Calculations on Eu3Fe5O12 (Ia-3d) with PBE+D3 yield a G (polycrystalline average) of 56.1 GPa, an isotropic modulus of elasticity E of 148 GPa, an aggregate Poisson's ratio of 0.316, a stiffness matrix element C11 of 208 GPa, a stiffness matrix element C12 of 95.9 GPa and a stiffness matrix element C13 of 95.9 GPa. Experiment gives Eu3Fe5O12 (Ia-3d) a shear modulus of 74.5 GPa (garnet, 298 K, Hill average of single-crystal stiffnesses), a Young's modulus of 192.6 GPa (garnet, 298 K, Hill average of single-crystal stiffnesses), a Poisson's ratio of 0.293 (garnet, 298 K, Hill average of single-crystal stiffnesses), a C11 of 251 GPa (garnet, single crystal, 300 K) and a C12 of 107 GPa (ultrasonic velocities).